{"formula": "SiH3F3·H2O", "sg": "P2_1", "xc": "r²SCAN+D3", "energy of formation [eV/atom]": -1.47}
{"formula": "ZnIr4Gd", "sg": "Cmmm", "xc": "r2SCAN", "energy of formation [eV/atom]": -0.31}
{"formula": "CoFeSi", "sg": "Pnma", "xc": "r2SCAN", "energy of formation [eV/atom]": -0.28}
{"formula": "Ga4PtNiMg", "sg": "P4/mmm", "xc": "r2SCAN", "energy of formation [eV/atom]": -0.47}
{"formula": "Zn2SiS4", "sg": "Pc", "xc": "PBE", "energy of formation [eV/atom]": -0.72}
{"formula": "PaTiAsH", "sg": "P4/nmm", "xc": "r2SCAN", "energy of formation [eV/atom]": -0.79}
{"formula": "chabazite-type AlPO4", "xc": "r²SCAN+rVV10", "energy of formation [eV/atom]": -2.84, "expt.": "AlPO4 (hexagonal, P3121): formation enthalpy -1734 kJ/mol, or -2.995 eV/atom (298.15 K)"}
{"formula": "CdTl2SiSe4", "sg": "I-42m", "xc": "HSEsol", "energy of formation [eV/atom]": -0.57}
{"formula": "Pb(PF6)F", "sg": "P-1", "xc": "LDA", "energy of formation [eV/atom]": -2.81}
{"formula": "ThPS", "sg": "P4/nmm", "xc": "r2SCAN", "energy of formation [eV/atom]": -1.76}
{"formula": "TiMnSr2O6", "sg": "P4/mmm", "xc": "r²SCAN+U", "energy of formation [eV/atom]": -2.99}
{"formula": "Au3Ho", "sg": "C2/m", "xc": "PBE", "energy of formation [eV/atom]": -0.72}
{"formula": "PtLi2Se2", "sg": "C2/m", "xc": "r²SCAN+rVV10", "energy of formation [eV/atom]": -0.95}
{"formula": "Ni5BaSi3", "sg": "Cmcm", "xc": "r2SCAN", "energy of formation [eV/atom]": -0.53}
{"formula": "GaFeMgS4", "sg": "I-4", "xc": "r2SCAN", "energy of formation [eV/atom]": -0.90}
{"formula": "Ti4Be3Si3", "sg": "P21/m", "xc": "r2SCAN", "energy of formation [eV/atom]": -0.59}
{"formula": "MoCrLaO6", "sg": "C2/c", "xc": "r²SCAN+U", "energy of formation [eV/atom]": -2.60}
{"formula": "GaNi4As", "sg": "Pmn2_1", "xc": "r2SCAN", "energy of formation [eV/atom]": -0.26}
{"formula": "CaCu5-type Ni5Th", "xc": "r2SCAN", "energy of formation [eV/atom]": -0.36, "expt.": "formation enthalpy -209 kJ/mol (give or take 0.02, by direct synthesis calorimetry)"}
{"formula": "stannite-type MnCu2GeTe4", "xc": "r2SCAN", "energy of formation [eV/atom]": -0.23}
{"formula": "CsBiS2", "sg": "R-3m", "xc": "r²SCAN+rVV10", "energy of formation [eV/atom]": -0.94}
{"formula": "Sn3La5I", "sg": "P6_3/mcm", "xc": "PBE", "energy of formation [eV/atom]": -0.87}
{"formula": "SnBaLi2S4", "sg": "I-42m", "xc": "r²SCAN+rVV10", "energy of formation [eV/atom]": -1.47}
{"formula": "MnScSb2O6", "sg": "P-1", "xc": "r²SCAN+rVV10", "energy of formation [eV/atom]": -2.18}